yttrium diselenide (YSe2) [#136] was studied in MACE-MPA-0 (machine-learned potential), where its formation energy equals -1.25 eV/atom. Within vdW-DF-cx, platinum difluoride (PtF2) [#205] is found to have a density of states within about 0.4 eV of the Fermi level of 0.661 states/eV per atom. VNiSi [P-62m] was studied in HSE06 (remark: not the ground state), where its calculated band gap equals 0.00 eV. As1 Sc2 Te1 [#194] was studied in HSE12, where its calculated band gap equals 0.00 eV. Within r2SCAN, Mo3 Nb2 Ta1 [#139] is found to have a lattice constant a of 4.553 Å, a lattice constant c of 19.28 Å, a density of 10.88 g/cm³ and a mean distance to the nearest neighbour of 2.784 Å. Within r2SCAN+D3(BJ), LaHI2 [R3m] (remark: without LO-TO splitting) is found to have a highest zone-center phonon frequency of 872 cm-1. Within rVV10, C16H10HgN4S4 [#5] (at 1 GPa) is found to have a volume of 11.5 Å³/atom. In the lab, C16H10HgN4S4 (C2) at ambient pressure shows a volume of 12.51 Å³/atom (105 K, diffraction). Within AM05, In2AsPS6 [Pmmn] (remark: doubtful: it includes the strain energy of another functional's geometry) is found to have a formation energy of -0.12 eV/atom. Within PBEsol, Au1 C1 Ni3 [#221] (on the lattice of Ni3AuO) is found to have a net magnetic moment of 0.11 μB/atom. Within PBEsol, La1 Na1 O6 Si2 [#123] is found to have a shear modulus (Hill average) of 138.6 GPa, a Young's modulus (Hill average) of 345.6 GPa, an elastic constant C11 of 368.3 GPa, an elastic constant C12 of 159.6 GPa and an elastic constant C13 of 174.7 GPa. Within HSE06, Cu2ZnGeS3Te [P1] is found to have a calculated band gap of 1.02 eV. C1 Co2 Mg1 Ru1 [#123] (+1.5% biaxial strain in the (001) plane) was studied in PBEsol, where its strain normal to the (001) plane equals -0.601 %. Within PET-OMAD-S (machine-learned potential), Nb9 Ta2 [#12] is found to have a volume of 17.6 Å³/atom. MnCo2Fe8 [C2/m] was studied in PBEsol, where its density of states within about 0.4 eV of the Fermi level equals 1.017 states/eV per atom, its spin polarisation near the Fermi level equals 13.93 % and its largest spin moment on one atom equals 2.414 μB. Within SCAN, ordered CdSnS0.5Te1.5 [#123] is found to have a formation energy of -0.29 eV/atom. Within r2SCAN, C1 Hf1 Si1 V1 [#160] is found to have a density of states within about 0.2 eV of the Fermi level of 0.493 states/eV per atom, a mean Fermi velocity of 3.655 10⁵ m/s, a spin polarisation near the Fermi level of 7.44 % and a largest spin moment on one atom of 0.824 μB.